First-principles data

compound, symmetry, case, theory, remark, result, observed
rutile SnO2, "P4_2/mnm, tetragonal", -, LDA, -, longitudinal speed of sound 6.87 km/s; transverse speed of sound 3.63 km/s; Debye temperature 515 K, "longitudinal speed of sound 7.062 km/s (rutile, 298 K, Hill average from single-crystal constants, ultrasonic pulse), transverse speed of sound 3.81 km/s, Debye temperature 570 K"
GdSi, Pnma, -, PBEsol, -, lattice constant a 7.918 Å; lattice constant b 3.828 Å; lattice constant c 5.698 Å, "a = 7.973, b = 3.858, c = 5.753 Å (diffraction, on the paper's own axes)"
YbB6, "Pm-3m, cubic", -, rev-vdW-DF2, -, lattice constant a 4.109 Å, a = 4.144 Å (CaB6 type)
Ca4LaO(BO3)3, "Cm, monoclinic", -, vdW-DF2, -, lattice constant a 8.279 Å; lattice constant b 16.401 Å; lattice constant c 3.678 Å; cell angle β 101.28 degrees, "a = 8.168, b = 16.081, c = 3.63 Å (X-ray diffraction, on the paper's own axes)"
CaF2, Fm-3m, -, B3LYP, -, volume 13.8 Å³/atom, "volume 13.50 Å³/atom (100 K, diffraction)"
BiCu3S3, P212121, -, "r2SCAN, corrected for spin-orbit coupling", -, formation energy -0.26 eV/atom, "formation enthalpy -210 kJ/mol (at 298 K, by electromotive force measurements)"
cotunnite-type SnCl2, Pnma, -, BLYP, it relaxed far from the starting structure, formation energy -1.07 eV/atom, "formation enthalpy -325.1 kJ/mol (298 K, tabulated standard enthalpy of formation)"
fcc Sr, -, -, RPBE, -, net magnetic moment 0.08 μB/atom, -
MnAl2O4 spinel, -, -, r2SCANh, in its own antiferromagnetic order, net magnetic moment 0.00 μB/atom, -
spinel MnCr2S4, -, -, HSEsol, -, net magnetic moment 1.57 μB/atom, "saturation moment per atom 0.181 μB (spinel, 4.2 K, at 10 kOe)"
Cr2(SO4)3, "R-3, rhombohedral", -, r2SCAN, -, cohesive energy 4.66 eV per atom, -
Cu2ZnGeSe4, I-4, -, r2SCAN, -, cohesive energy 3.35 eV per atom, -
C15 NbCr2, Fd-3m, -, HSE06, -, volume 13.5 Å³/atom, volume 14.13 Å³/atom (diffraction)
wurtzite CdS, P63mc, on the r2SCAN+rVV10 structure, B3LYP, -, theoretical least direct gap 2.47 eV, band gap 2.42 eV
HgCr2S4, Fd-3m, on the r2SCAN structure, G0W0@r2SCAN+U, -, theoretical band gap 1.31 eV, "optical gap 1.4 eV (spinel, 298 K)"
monoclinic GaTe, C2/m, -, PBE+D3, the highest of several in any direction, LO phonon at Γ 269 cm⁻¹, -
γ-InSe, -, -, rVV10, -, lattice constant a 4.125 Å; lattice constant c 25.059 Å, "a = 4, c = 24.946 Å (γ-3R, single crystal)"
alpha-Co2Si, -, -, rev-vdW-DF2, -, volume 10.5 Å³/atom, volume 10.89 Å³/atom (diffraction)
MnP-type NiSi, -, -, RPBE, -, lattice constant a 5.217 Å; lattice constant b 3.374 Å; lattice constant c 5.672 Å, "a = 5.175, b = 3.332, c = 5.609 Å (diffraction, on the paper's own axes)"
L12 NbRh3, -, -, vdW-DF3-opt2, -, volume 14.5 Å³/atom, volume 14.43 Å³/atom (diffraction)
hexagonal FeGe, -, -, revTPSS, in its own antiferromagnetic order, net magnetic moment 0.00 μB/atom, "FeGe (cubic B20, P213): saturation moment per atom 0.5 μB"
NaSb, P21/c, -, HSE06, -, theoretical least direct gap 1.07 eV, band gap 0.82 eV
fluorite TbO2, Fm-3m, 4f electrons in the valence, r2SCAN0, -, theoretical least direct gap 3.98 eV, "optical gap 2.0 eV (for charge transfer from O 2p to Tb 4f, at an unstated temperature, by diffuse reflectance)"
Sr2Si5N8, "Pmn2_1, orthorhombic", -, vdW-DF2, -, lattice constant a 5.815 Å; lattice constant b 6.916 Å; lattice constant c 9.503 Å, -
LiBa4Ga5Se12, P-421c, -, r2SCAN+D4, -, lattice constant a 13.641 Å; lattice constant c 6.532 Å, "a = 13.591, c = 6.515 Å (93 K, diffraction)"
rhombohedral NiS, -, -, HSEsol, -, volume 14.1 Å³/atom, volume 13.96 Å³/atom (diffraction)
PbHfO3, Pbam, -, r2SCAN, -, volume 14.1 Å³/atom, volume 14.12 Å³/atom (diffraction)
calcite-type FeBO3, "R-3c, rhombohedral", -, r2SCAN+U, without LO-TO splitting, highest zone-center phonon frequency 1227 cm-1, -
CsLu7S11, Cmce, -, PBE0, -, lattice constant a 15.378 Å; lattice constant b 13.421 Å; lattice constant c 18.861 Å, "a = 15.228, b = 13.357, c = 18.777 Å (293 K, diffraction, on the paper's own axes)"
GdIr2, "Fd-3m, cubic", -, r2SCAN+rVV10, -, lattice constant a 7.538 Å, a = 7.55 Å (diffraction)
inverse spinel NiFe2O4, "Imma, orthorhombic", -, vdW-DF-cx, -, theoretical band gap 0.00 eV, -
AlB2-type ScB2, -, -, r2SCAN, -, isotropic shear modulus 204 GPa; isotropic Young's modulus 455 GPa; isotropic Poisson's ratio 0.114; elastic constant C11 514 GPa; elastic constant C12 46.7 GPa; elastic constant C13 64.4 GPa, Young's modulus 480 GPa (experiment quoted from Levchenko et al.)